Computed values

When β-GaN (under uniaxial strain of -1.5% in the [111] direction) is calculated with LDA, the average volume per atom is 11.1 Å3/atom. In experiments on unstrained GaN (P63mc), the volume is 11.52 Å³/atom (diffraction).